DFT results

formula & space group & system & functional & remark & maximum zone-center phonon frequency (no LO-TO splitting) [cm^-1] & expt. \\
\hline
Zr₃VSe₈ & R3̄m, no. 166 & - & rVV10 & without LO-TO splitting & 250 & - \\
Hg₂PoTe & P4/mmm, no. 123 & +3% [110] uniaxial strain & HSE12 & without LO-TO splitting & 105 & - \\
MnCo₂Cu₄Pt & Fmm2, no. 42 & - & MACE-MPA-0 (machine-learned potential) & without LO-TO splitting & 259 & - \\
Ge3SnSeTe3 & R3m & - & MACE-MPA-0 (machine-learned potential) & without LO-TO splitting & 179 & - \\
ordered Sn₀.₄Ge₀.₆Se₀.₄Te₀.₆ & Imm2, no. 44 & - & GGA-PBEsol & without LO-TO splitting & 168 & - \\
PuRu & Pm3̄m, no. 221 & - & AM05 & doubtful; without LO-TO splitting & 126 & - \\
PtAl2SnO6 & R3 & - & GGA-PBEsol & without LO-TO splitting & 653 & - \\
Zr₂Ti₂B₃ & C2/m, no. 12 & - & PET-OMat-S (machine-learned potential) & without LO-TO splitting & 562 & - \\
Sc2AgGa2 & P4/mbm & - & SevenNet-l3i5 (machine-learned potential) & without LO-TO splitting & 243 & - \\
Ta2V3W & R-3m & - & PET-OMAD-S (machine-learned potential) & without LO-TO splitting & 394 & - \\
CrV₂NbN₄ & R3m, no. 160 & - & MACE-MPA-0 (machine-learned potential) & without LO-TO splitting & 509 & - \\
Ca₂PtAu & Amm2, no. 38 & +2.4% [100] uniaxial strain & HSE & without LO-TO splitting & 207 & - \\
C₇H₃F₂Sb & P2₁/m, no. 11 & - & rVV10 & without LO-TO splitting & 3169 & - \\
Ta₂Co₉Ni & P4/mmm, no. 123 & - & GGA-PBEsol & without LO-TO splitting & 275 & - \\
Sc4FeCo & P4/mmm & - & GGA-PBEsol & without LO-TO splitting & 282 & - \\
LiSb₃O₄Cl₂ & Amm2, no. 38 & - & GGA-PBEsol & without LO-TO splitting & 560 & - \\
arsenic selenide & - & atomically thin sheet & GGA-PBEsol & without LO-TO splitting & 257 & - \\
C₄H₅N₃O₅ & P1̄, no. 2 & - & r²SCAN+D3(BJ) & without LO-TO splitting & 3619 & - \\
Hg7O3Cl2 & Pbcm & -1% biaxial strain in the (001) plane & r²SCAN & without LO-TO splitting & 569 & - \\
NaAuSe & Cmme, no. 67 & - & MACE-MPA-0 (machine-learned potential) & without LO-TO splitting & 225 & - \\
cyclohexasulfur (sulphur) & - & - & rev-vdW-DF2 & without LO-TO splitting & 439 & highest zone-centre phonon 471 cm⁻¹ (183 K, Raman) \\
Zr₇Ni₆ & R3̄m, no. 166 & - & SevenNet-l3i5 (machine-learned potential) & without LO-TO splitting & 238 & - \\
TaGe & P6₃/mmc, no. 194 & - & MACE-MPA-0 (machine-learned potential) & without LO-TO splitting & 223 & - \\
Ti₃Co₈Al & P3m1, no. 156 & - & MACE-MPA-0 (machine-learned potential) & without LO-TO splitting & 365 & - \\